LiAlS2 in R-3m; AM05 (remark: without LO-TO splitting); top optical phonon 594 cm⁻¹
Cs2AuH in R-3m; WC; elastic constant C13 9.06 GPa; elastic constant C33 22.16 GPa; elastic constant C44 10.96 GPa; Poisson's ratio (Hill average) 0.308; longitudinal speed of sound in a polycrystal 1.783 km/s; transverse speed of sound in a polycrystal 0.940 km/s
Ga5N4 in R-3m; rVV10; lowest optical phonon at the zone centre (negative if imaginary) 49.02 cm⁻¹
CaSnSe2 in R-3m; DFT-r2SCAN; lowest optical phonon at the zone centre (negative if imaginary) 50.40 cm⁻¹
In4AlPSb4 in R3m; DFT-HSE06; density of states within about 0.2 eV of the Fermi level 0.026 states/eV per atom
AsF3 in Pna21, P = 1.5 GPa; r2SCAN+D3(BJ); lattice constant a 6.587 Å; lattice constant b 4.922 Å; lattice constant c 7.020 Å; density 3.850 g/cm³; mean distance to the nearest neighbour 1.750 Å; shortest distance from As to its first shell of neighbours 1.747 Å
C2SbO3 in C2/m; OFR2 (remark: doubtful: it includes the strain energy of another functional's geometry); energy of formation -0.8 eV per atom
NaCaBN2 in I-4m2; N12; elastic constant C33 78.28 GPa; elastic constant C44 3.10 GPa; Poisson's ratio (Hill average) 0.409
ZnH2CdO2Cl2 in P3m1; DFT-HSE06; volume 14 Å³ per atom
BaCdIn3 in I-4m2, uniaxial [100] strain of +2%; PET-MAD-S 1.6 (machine-learned potential) (remark: without LO-TO splitting); top optical phonon 157 cm⁻¹
LaNiSi in Fdd2; DFT-r2SCAN; density of states within about 0.4 eV of the Fermi level 0.727 states/eV per atom
MgCdHgCuO4 in Cm; PET-OMat-S (machine-learned potential) (remark: without LO-TO splitting); top optical phonon 509 cm⁻¹
Li2HgSiS2Se2 in Fmm2; DFT-r2SCAN; volume 22 Å³ per atom
La2AlSn in Amm2; DFT-PBEsol (remark: without LO-TO splitting); top optical phonon 257 cm⁻¹
KNa2Hg3SbP in R3m; BEEF-vdW; density of states within about 0.2 eV of the Fermi level 0.537 states/eV per atom
AuCu4In3 in Pmm2; DFT (LDA); density of states within about 0.4 eV of the Fermi level 0.383 states/eV per atom
Ga2Se3 in I41md; DFT-r2SCAN; lowest optical phonon at the zone centre (negative if imaginary) 49.15 cm⁻¹; mean electronic relative permittivity 5.471; long-wavelength refractive index (mean over directions) 2.339; birefringence (extraordinary less ordinary index) -0.069 [lab value: Ga2Se3 (F-43m): refractive index 2.7 (Wemple-DiDomenico fit to the index from reflectance below the gap); Ga2Se3 (phase not stated): electronic permittivity 8.9]
CsZn4BiAs2 in P4/mmm; DFT-HSE06 (remark: without LO-TO splitting); top optical phonon 217 cm⁻¹
Hf3Fe2Ni in P4/mmm; WC; calculated band gap 0.0 eV
Al5N2P2As in Imm2; DFT-PBEsol (remark: without LO-TO splitting); top optical phonon 602 cm⁻¹
HfSn2S6 in R-3; optB86b-vdW; volume 23 Å³ per atom
Ga4SbPBi2 in I-4; DFT-r2SCAN; lowest optical phonon at the zone centre (negative if imaginary) 48.58 cm⁻¹
Sr3Ca2ZnN3Cl3 in Cm; vdW-DF-cx; energy of formation -1.7 eV per atom
CsAgMgTe2 in I-4m2; PBEsol+D3(BJ)-ATM; volume 30 Å³ per atom